Computed values

Nb$_{5}$W (P2/m) was studied in DFT (PBEsol), where its mass per unit volume equals 10.50 g/cc, its ⟨d$_{NN}$⟩ equals 2.787 Å, its cell length a equals 2.808 Å, its b equals 4.575 Å, its c equals 7.982 Å and its β (conventional cell) equals 90.10 degrees.
As measured, EuSi6 (Cmcm) has a = 4.449, b = 10.223, c = 11.616 Å (single-crystal and powder diffraction, on the paper's own axes). Within DFT-LDA, EuSi$_{6}$ (Cmcm) is found to have a mass per unit volume of 4.256 g/cc, a ⟨d$_{NN}$⟩ of 2.452 Å, a cell length a of 4.456 Å, a b of 10.02 Å, a c of 11.20 Å and an average nearest-neighbor distance at the 18-coordinate Eu site of 3.301 Å.
NbSiC$_{2}$ (P3m1) was studied in r2SCAN meta-GGA, where its mass per unit volume equals 4.907 g/cc, its ⟨d$_{NN}$⟩ equals 1.963 Å, its cell length a equals 3.205 Å, its c equals 22.07 Å and its average nearest-neighbor distance at the 4-coordinate Nb site equals 2.077 Å.
Within r2SCAN meta-GGA, Al$_{2}$SrB$_{2}$Se$_{7}$ (R32) is found to have a mass per unit volume of 3.166 g/cc, a ⟨d$_{NN}$⟩ of 2.124 Å, a cell length a of 6.338 Å, a c of 32.38 Å and a d$_{avg}$ (Se site to first-shell neighbours) of 2.026 Å.
PbSi$_{9}$ (I-4m2) was studied in DFT (PBEsol), where its mass per unit volume equals 3.534 g/cc, its ⟨d$_{NN}$⟩ equals 2.390 Å, its cell length a equals 3.928 Å, its c equals 28.01 Å and its average nearest-neighbor distance at the 4-coordinate Pb site equals 2.593 Å.
Measurements on TaP (tetragonal, I41md) find a density of 11.15 g/cm³. TaP (P6$_{3}$mc) was studied in r2SCAN meta-GGA, where its mass per unit volume equals 8.998 g/cc, its ⟨d$_{NN}$⟩ equals 2.405 Å, its cell length a equals 3.452 Å, its c equals 7.578 Å and its average nearest-neighbor distance at the 4-coordinate P site equals 2.421 Å.
In the lab, AlAu2Mn (Fm-3m) shows a = 6.358 Å (Cu2AlMn type (L21)). Within DFT (PBE), Heusler AlAu$_{2}$Mn is found to have a mass per unit volume of 12.13 g/cc, a ⟨d$_{NN}$⟩ of 2.765 Å, a cell length a of 6.386 Å and an average nearest-neighbor distance at the 8-coordinate Au site of 2.765 Å.
Within DFT-LDA, Zr$_{3}$GeO$_{8}$ (Pmm2) is found to have a mass per unit volume of 6.155 g/cc, a ⟨d$_{NN}$⟩ of 1.951 Å, a cell length a of 3.501 Å, a b of 7.000 Å, a c of 5.222 Å and an average nearest-neighbor distance at the 4-coordinate Ge site of 1.883 Å.